At the evGW@r²SCAN level, B-Ta2O5 in C2/c, No. 15 (under uniaxial strain of -3% in the [100] direction) shows a calculated minimum vertical band gap of 5.713 eV. In experiments on unstrained Ta2O5 (Amm2), the band gap is 4.0 eV (powder, diffuse reflectance).